Calculations on RbK2GdV2O8 (space group #164) with r2SCAN yield a formation energy of -2.78 eV/atom. Calculations on Sc2TiN3 (space group I4/mmm) with r2SCAN yield a formation energy of -2.08 eV/atom. Calculations on Hg2Cd3SeS4 (space group I-4m2) with r2SCAN+rVV10 yield a formation energy of -0.55 eV/atom. Calculations on Sr2PbO4-type Cd2SnO4 with r2SCAN yield a formation energy of -1.55 eV/atom. Calculations on Chevrel-phase YMo6S8 (space group R-3) with r2SCAN yield a formation energy of -1.06 eV/atom. Calculations on Mo3Te4Se2 (space group #187) with r2SCAN+rVV10 yield a formation energy of -0.42 eV/atom. With r2SCAN+rVV10, we obtain for BaLaAgSe2S (space group Cmcm) a formation energy of -1.91 eV/atom. With r2SCAN+U, we obtain for double perovskite La2CoFeO6 (space group #148) a formation energy of -2.71 eV/atom. As measured, SrCrO4 (P21/c) has a formation enthalpy of -1435 kJ/mol (monoclinic). Calculations on monazite-type SrCrO4 with r2SCAN yield a formation energy of -2.55 eV/atom. Calculations on Na3HoCl6 (space group #14) with r2SCAN+rVV10 yield a formation energy of -2.37 eV/atom. Calculations on PbPtF6 (space group #166) with r2SCAN yield a formation energy of -1.99 eV/atom. With r2SCAN+rVV10, we obtain for Hg2CdSeS2 (space group #36) a formation energy of -0.38 eV/atom. Calculations on AuTe2I (space group #51) with r2SCAN+rVV10 yield a formation energy of -0.12 eV/atom. Measurements on Ag2O2 (P21/c) find a formation enthalpy of -5.8 kcal/mol (298 K). With r2SCAN, we obtain for tetragonal AgO a formation energy of -0.15 eV/atom. With r2SCAN, we obtain for double perovskite LiPr2IrO6 a formation energy of -2.51 eV/atom. Calculations on BaBAsS4 (space group #62) with r2SCAN+rVV10 yield a formation energy of -1.04 eV/atom. With r2SCAN+rVV10, we obtain for Ba2MgBiAs (space group #36) a formation energy of -1.14 eV/atom. With r2SCAN, we obtain for Sc10RuAg3 (space group P63/mmc) a formation energy of -0.27 eV/atom. With r2SCAN, we obtain for LaScS3 (space group #62) a formation energy of -2.39 eV/atom. In the lab, K2NiF6 (Fm-3m) shows a formation enthalpy of -1963 kJ/mol (at 298 K, by solution calorimetry). Calculations on K2NiF6 (space group #225) with r2SCAN+U yield a formation energy of -2.42 eV/atom. Calculations on LiZnP (space group #216) with r2SCAN yield a formation energy of -0.66 eV/atom. Calculations on CaNi2F6 (space group #162) with r2SCAN+U yield a formation energy of -2.94 eV/atom. Calculations on AgBiOS (space group #129) with r2SCAN yield a formation energy of -0.71 eV/atom. With r2SCAN+rVV10, we obtain for MnPSe3 (space group #148) a formation energy of -0.51 eV/atom.